DFT results

- Ga₄SiGe₃O₁₄ [R-3m, rhombohedral]: PBEsol volume 9.4 A^3/atom
- Y₃AgAl₃Si₂ [P-62m, hexagonal]: PET-OMat-S (machine-learned potential) elastic stiffness c44 68.32 GPa, Poisson's ratio from the Hill-averaged bulk and shear moduli 0.260, longitudinal sound velocity v_l (polycrystalline) 5.704 km/s, S-wave velocity of the polycrystalline material 3.248 km/s, elastic-constant Debye temperature T_D 396.1 K
- NaCaP [P4/nmm, tetragonal]: PBEsol (remark: without LO-TO splitting) highest phonon wavenumber at q = 0 (without LO–TO splitting) 249 cm-1
- In2Ga5AlAs8 [P3m1]: PBEsol ΔE_f -0.27 eV/atom
- Mn₃FeNi₂Ge₂ [Fmmm, orthorhombic]: MACE-MPA-0 (machine-learned potential) S-wave velocity of the polycrystalline material 2.843 km/s, elastic-constant Debye temperature T_D 408.0 K
- TiNi₂As₂ [P-3m1, trigonal]: vdW-DF3-opt2 electronic DOS in a window of about ±0.2 eV centered on the Fermi energy 0.785 states/eV per atom
- IrPb [P63/mmc]: r2SCAN+SOC volume 21.0 A^3/atom [experiment: volume = 19.21 Å³/atom (diffraction)]
- YBiV2O8 [I-4m2]: PBEsol (remark: without LO-TO splitting) highest phonon wavenumber at q = 0 (without LO–TO splitting) 878 cm-1
- Lu₂Ga [I4/mmm, tetragonal]: HSE06 ΔE_f -0.42 eV/atom
- HgGeSb₂ [R-3m, rhombohedral]: PET-OMat-S (machine-learned potential) elastic stiffness c44 20.98 GPa, Poisson's ratio from the Hill-averaged bulk and shear moduli 0.375, longitudinal sound velocity v_l (polycrystalline) 3.004 km/s, S-wave velocity of the polycrystalline material 1.345 km/s, elastic-constant Debye temperature T_D 152.3 K
- TiGeSi₂O₈ [Immm, orthorhombic], +0.8% biaxial strain in the (001) plane: r2SCAN+D3(BJ) volume 8.9 A^3/atom
- NiGaP [F-43m, cubic], on the lattice of NiAlP: PBEsol+DMFT maximum long-time d-shell magnetic moment in the paramagnetic phase 0.023 μB, largest instantaneous d-shell magnetic moment 0.971 μB, ratio of the quasiparticle effective mass to the band mass 1.097